crystal & space group & system & functional & result & lab value \\
\hline
Sb2S3O10 & C2/c & - & HSE06 & calculated smallest direct gap 5.12 eV; D_calc 3.39 g/cm³; ΔE vs. competing phases 61 meV/atom & - \\
YI3 (yttrium(III) iodide) & R-3 & - & HSE06 & calculated smallest direct gap 3.92 eV & - \\
In2GeSe & I-42d & - & HSE06 & calculated smallest direct gap 0.39 eV; D_calc 5.33 g/cm³; ΔE vs. competing phases 20 meV/atom & - \\
V5Li3O10 & P-1 & - & r²SCAN+U & calculated smallest direct gap 1.06 eV & - \\
Y2CSe & P63/mmc & - & HSE06 & calculated smallest direct gap 1.01 eV & - \\
PbSiF6 & R-3m & - & HSE06 & calculated smallest direct gap 7.93 eV & - \\
InBiS2 & P21/m & - & HSE06 & calculated smallest direct gap 0.25 eV; calculated E_gap with SO coupling 0.00 eV; D_calc 6.00 g/cm³; ΔE vs. competing phases 24 meV/atom & - \\
Na4TeO5 & P-1 & - & HSE06 & calculated smallest direct gap 4.16 eV; calculated E_gap with SO coupling 4.03 eV & - \\
NaCl-type strontium sulphide & - & - & HSE06 & calculated smallest direct gap 3.96 eV & smallest direct gap 4.83 eV (NaCl structure, 2 K, at X) \\
HfGeO4 & I41/a & - & HSE06 & calculated smallest direct gap 6.36 eV & - \\
CuNbF6 & P42/mcm & - & HSE06 & calculated smallest direct gap 2.06 eV & - \\
AgZn2GaSe4 & I-4 & - & HSE06 & calculated smallest direct gap 1.58 eV; calculated E_gap with SO coupling 1.47 eV & - \\
kesterite ZnCu2SiTe4 & - & - & HSE06 & calculated smallest direct gap 1.45 eV; calculated E_gap with SO coupling 1.04 eV & ZnCu2SiTe4 (stannite, I-42m): band gap 1.47 eV (300 K, direct) \\
V2SrO5 & Pmmn & - & HSE06 & calculated smallest direct gap 3.33 eV & - \\
V4Zn3MgO14 & P1 & spin-paired calculation & r²SCAN+U+rVV10 & calculated smallest direct gap 2.94 eV & - \\
α-strontium monoaluminate & - & - & HSE06 & calculated smallest direct gap 6.04 eV; calculated E_gap with SO coupling 5.95 eV & band gap 6.5 eV \\
Sb2Se2S & Pnma & - & HSE06 & calculated smallest direct gap 1.71 eV & Sb2Se2S (alloy, Pnma): band gap 1.25 eV (nanostructure, optical absorption) \\
CdZr(PO4)2 & C2/m & - & HSE06 & calculated smallest direct gap 5.80 eV; D_calc 4.06 g/cm³; ΔE vs. competing phases 35 meV/atom & - \\
Si3As4 & P-43m & - & HSE06 & calculated smallest direct gap 0.99 eV & - \\
Cs2Ni3F8 & C2/m & - & r²SCAN+U & calculated smallest direct gap 4.86 eV & - \\
Na2TeO4 (disodium tellurate) & Pbcn & - & HSE06 & calculated smallest direct gap 3.89 eV; calculated E_gap with SO coupling 3.90 eV & - \\
IrCa2O5 & Pnma & - & HSE06 & calculated smallest direct gap 1.93 eV & - \\
NiCu2SiO5 & C2/m & - & r²SCANh & calculated smallest direct gap 2.70 eV; D_calc 4.86 g/cm³; ΔE vs. competing phases 21 meV/atom & - \\
HgAg2SiSe4 & I-42m & - & HSE06 & calculated smallest direct gap 0.96 eV & - \\
V4SrO9 & P4/n & - & HSE06 & calculated smallest direct gap 4.02 eV; D_calc 3.80 g/cm³; ΔE vs. competing phases -2 meV/atom & - \\
KNbS2 & P63/mmc & - & HSE06 & calculated smallest direct gap 1.65 eV; calculated E_gap with SO coupling 1.36 eV & - \\
V3AlO9 & C2/c & - & HSE06 & calculated smallest direct gap 3.90 eV & - \\
Mn3Ni2O8 & C2/m & - & r²SCAN+U & calculated smallest direct gap 2.03 eV & - \\
Ba3S4I2 & C2/c & - & HSE06 & calculated smallest direct gap 3.33 eV & - \\
NaGeSbO5 & C2/c & - & HSE06 & calculated smallest direct gap 4.14 eV; calculated E_gap with SO coupling 4.14 eV & - \\
H5As3O10 (triarsenic acid) & P-1 & - & HSE06 & calculated smallest direct gap 5.57 eV & - \\
ScTlSe2 & R-3m & - & HSE06 & calculated smallest direct gap 1.94 eV; calculated E_gap with SO coupling 0.88 eV & - \\